When trigonal AlSiCN (P3m1) (temperature: 300) is calculated with HSE06, the lattice thermal conductivity along the c axis at 300 K (BTE, HSE06) is 243.22 W/m-K.

When monoclinic Al3ScO6 (Cm) (temperature: 300, grain: 20) is calculated with HSE06, the lattice thermal conductivity along the c axis at 300 K (BTE, HSE06) is 16.12 W/m-K.

When Cs4CdBi2 (R-3m) (temperature: 300) is calculated with HSE06, the lattice thermal conductivity along the c axis at 300 K (BTE, HSE06) is 0.29 W/m-K.

When GaP (temperature: 300) is calculated with HSE06+D3, the lattice thermal conductivity along the c axis at 300 K (BTE, HSE06) is 127.25 W/m-K. In the lab, it shows a thermal conductivity of 75.2 W/(m K) (cubic, 298 K).

We ran HSE06 on tetragonal Be2SiO4 (I-42d) (temperature: 300) and found that its lattice thermal conductivity along the c axis at 300 K (BTE, HSE06) is 83.61 W/m-K.

When monoclinic Ti2Al2GeO9 (C2/c) (temperature: 300) is calculated with HSE06, the lattice thermal conductivity along the c axis at 300 K (BTE, HSE06) is 6.71 W/m-K.

We ran HSE06 on tetragonal Be2CuBS4 (P-42m) (temperature: 300) and found that its lattice thermal conductivity along the c axis at 300 K (BTE, HSE06) is 21.20 W/m-K.

We ran HSE06 on tetragonal In2LiPTe2 (I-4m2) (temperature: 300) and found that its lattice thermal conductivity along the c axis at 300 K (BTE, HSE06) is 3.47 W/m-K.

We ran HSE06 on Na2TaNbO4 (P-3m1) (temperature: 300) and found that its lattice thermal conductivity along the c axis at 300 K (BTE, HSE06) is 3.18 W/m-K.

We ran HSE06 on BeCo2O4 (Fd-3m) (temperature: 300) and found that its lattice thermal conductivity along the c axis at 300 K (BTE, HSE06) is 75.90 W/m-K.

When trigonal Sr2Al2TiGeO12B2 (P-3) (temperature: 300) is calculated with HSE06, the lattice thermal conductivity along the c axis at 300 K (BTE, HSE06) is 2.75 W/m-K.

We ran HSE06 on rhombohedral ScY7O12 (R-3) (temperature: 300) and found that its lattice thermal conductivity along the c axis at 300 K (BTE, HSE06) is 11.10 W/m-K.

We ran HSE06 on cubic TaKO3 (temperature: 300) and found that its lattice thermal conductivity along the c axis at 300 K (BTE, HSE06) is 6.43 W/m-K. Experimentally, it has a thermal conductivity of 13.1 W/(m K) (300 K).

We ran HSE06 on LiGa2Al4SnAs7 (R3m) (temperature: 300) and found that its lattice thermal conductivity along the c axis at 300 K (BTE, HSE06) is 2.45 W/m-K.

When CuAu-ordered CuInS2 (P-4m2) (temperature: 300) is calculated with HSE06, the lattice thermal conductivity along the c axis at 300 K (BTE, HSE06) is 9.11 W/m-K. When CuInS2 (chalcopyrite, I-42d) is measured, the thermal conductivity is 0.037 W/(cm K).

We ran HSE06 on RbCuO (I4/mmm) (temperature: 300) and found that its lattice thermal conductivity along the c axis at 300 K (BTE, HSE06) is 1.48 W/m-K.

We ran HSE06+D3 on orthorhombic NbTiCsO5 (Pnma) (temperature: 300) and found that its lattice thermal conductivity along the c axis at 300 K (BTE, HSE06) is 1.14 W/m-K.

We ran HSE06 on X1-Nd2SiO5 (temperature: 300) and found that its lattice thermal conductivity along the c axis at 300 K (BTE, HSE06) is 3.89 W/m-K. As measured, it has a thermal conductivity of 2.26 W/(m K) (polycrystal, 295 K, hot disk).

When rhombohedral IrBO3 (R-3c) (temperature: 300) is calculated with HSE06, the lattice thermal conductivity along the c axis at 300 K (BTE, HSE06) is 77.71 W/m-K.

We ran HSE06 on orthorhombic CuRbTeSe3 (P2_12_12_1) (temperature: 300) and found that its lattice thermal conductivity along the c axis at 300 K (BTE, HSE06) is 0.16 W/m-K.

We ran HSE06 on post-perovskite PtCaO3 (temperature: 300) and found that its lattice thermal conductivity along the c axis at 300 K (BTE, HSE06) is 22.04 W/m-K.

We ran HSE06 on monoclinic WCa3O6 (Pc) (temperature: 300) and found that its lattice thermal conductivity along the c axis at 300 K (BTE, HSE06) is 2.19 W/m-K.

When cubic Be4SeS3 (P-43m) (temperature: 300) is calculated with HSE06, the lattice thermal conductivity along the c axis at 300 K (BTE, HSE06) is 78.06 W/m-K.

We ran HSE06 on chalcopyrite BeGeN2 (temperature: 300) and found that its lattice thermal conductivity along the c axis at 300 K (BTE, HSE06) is 91.68 W/m-K.